First-principles data

When TiZrC2 (I4_1/amd, #141) (in the HfZrC2 lattice) is calculated with PBEsol, the 300 K lattice-scattering resistivity in the basal plane is 39.94 micro-ohm cm, the ρ_ph(300 K) along c is 33.63 micro-ohm cm, the e-ph coupling constant is 0.339 and the 300 K electron mean free path is 8.964 nm.
We ran PBE on Mg6Bi3Sb (Cm, #8) and found that its alloy formation enthalpy from the P-3m1 parent compounds Mg3Sb2 and Mg3Bi2 is 2.025 meV per atom.
When SrMg2N2 (P-3m1) is calculated with PET-OMAD-S (machine-learned potential), the volume is 14 Å^3/atom.
When Cu3Au-type Pt3In (biaxially strained by -1% in the (001) plane) is calculated with PBEsol, the electrical resistivity at 300 K is 19 micro-ohm cm.
When B1 NbC (biaxially strained by +1.6% in the (001) plane, cell otherwise fixed) is calculated with MEAM (force field), the E(ε) − E(0) is 14.03 meV per atom and the mean in-plane stress σ_∥ (positive = tensile) is 11.33 GPa.
When tetragonal rutile SnO2 (at p = 6 GPa) is calculated with PBEsol, the bulk modulus B is 221 GPa. In experiments on SnO2 (rutile, P42/mnm) at ambient pressure, the bulk modulus is 212.31 GPa (298 K, adiabatic, Hill average from single-crystal constants, ultrasonic pulse).
We ran PET-OMAD-S (machine-learned potential) on ScGaN2 (P3m1, #156) and found that its bulk modulus B is 155 GPa.
When wurtzite AlN (P63mc) (+0.5% biaxial strain in the (10-10) plane) is calculated with PBEsol, the harmonic mean of the directional hole effective masses is 0.648 m₀, the G_H is 119.3 GPa, the Hill-averaged Young's modulus is 297.7 GPa, the E(ε) − E(0) is 0.621 meV per atom and the mean in-plane stress σ_∥ (positive = tensile) is 1.966 GPa. When unstrained AlN (P63mc) is measured, the shear modulus is 130 GPa (polycrystal, ultrasonic) and the Young's modulus is 340 GPa (98% AlN ceramic).